First-principles data

Experimentally, KTaO3 (Pm-3m) has a smallest direct gap of 4.15 eV (295 K, spectroscopic ellipsometry). PBE0 predicts that potassium tantalate (No. 221) has a calculated Eg^dir of 4.898 eV. HSE06@PBE gives a nanosheet of ordered Sn0.5Ge0.5Se1.25S0.75 (strained -2.4% along both in-plane axes) a calculated Eg^dir of 0.837 eV. GFN1-xTB (tight binding) gives ordered WS0.25Se1.75 (No. 156) ((0001)-plane biaxial strain: +2.4%, cell clamped out of plane) a calculated Eg^dir of 1.057 eV. hybrid DFT (HSE06) predicts that ordered Ta0.25Nb0.75N (No. 5) has a calculated Eg^dir of 1.195 eV. Experimentally, unstrained CsPbCl2Br (alloy, Pnma) has a band gap of 2.88 eV. DFT (LDA) predicts that CsPbCl2Br perovskite (No. 123) (under uniaxial strain of -3% in the [100] direction) has a calculated Eg^dir of 1.276 eV. MS2 predicts that a nanosheet of ordered MoS1.5Se0.5 has a calculated Eg^dir of 1.598 eV. HSE06@PBE predicts that a nanosheet of ordered WSe0.5Te1.5 has a calculated Eg^dir of 1.577 eV. vdW-DF-cx predicts that TiGeO4 (No. 65) (lattice fixed to that of SnGeO4) has a calculated Eg^dir of 0.617 eV. GW (G0W0 from LDA) gives Cd2SeS (P-4m2) a calculated Eg^dir of 1.322 eV. r²SCAN+D3(BJ) predicts that InI3 (P21/c) has a calculated Eg^dir of 2.565 eV. HSE06@PBE predicts that Cd2ZnSTe2 (No. 44) ((001)-plane biaxial strain: +2%, cell clamped out of plane) has a calculated Eg^dir of 1.444 eV. HSEsol predicts that the scandium yttrium nitride ScYN2 (No. 123) (lattice fixed to that of ScInN2) (remark: doubtful: the step to a band edge, which was taken from another method's bands, may not hold here) has a calculated Eg^dir of 0.810 eV. As measured, unstrained WO3 (P21/c) has a smallest direct gap of 3.5 eV (direct optical gap, photoelectrochemical). HSE06@PBE gives tetragonal tungsten trioxide (No. 129) ([001], [110] shear strain component = +4.5%) a calculated Eg^dir of 2.183 eV. PBE0 gives the gallium lutetium oxide GaLu3O6 (No. 146) a calculated Eg^dir of 6.535 eV. hybrid DFT (HSE06) gives a nanosheet of nickel dioxide (strained +3% along both in-plane axes) (remark: doubtful: the step to a band edge, which was taken from another method's bands, may not hold here) a calculated Eg^dir of 2.840 eV. DFT-PBE gives Li4SrS2Br2 (P4/mmm) a calculated Eg^dir of 2.659 eV. PBEsol+U gives the tantalum niobium oxide TaNbO5 (No. 25) a calculated Eg^dir of 2.392 eV. hybrid DFT (HSE06) predicts that brownmillerite Sr2In2O5 (No. 46) has a calculated Eg^dir of 2.231 eV. PBEsol0 predicts that In3Ga3PAs5 (No. 25) (under uniaxial strain of +0.75% in the [001] direction) has a calculated Eg^dir of 1.481 eV. r²SCAN+D3(BJ) gives mercurous chloride (No. 139) ((100)-plane biaxial strain: +2%, cell clamped out of plane) a calculated Eg^dir of 3.160 eV. DFT-PBE gives ordered Ta1.5Nb0.5O5 (No. 38) a calculated Eg^dir of 2.808 eV. DFT (r2SCAN) gives the cesium rubidium titanium chloride CsRbTiCl6 (No. 216) (lattice fixed to that of CsRbZrCl6) a calculated Eg^dir of 2.559 eV. When unstrained InGaO3 (β-Ga2O3 type, C2/m) is measured, the band gap is 3.3 eV (approximate). PBEsol+D3(BJ) gives the indium gallium oxide InGaO3 (No. 155) (-2.25% (10-10) biaxial strain) a calculated Eg^dir of 1.581 eV. PBE+D3(BJ) predicts that PNbS4 (Cm) has a calculated Eg^dir of 0.587 eV.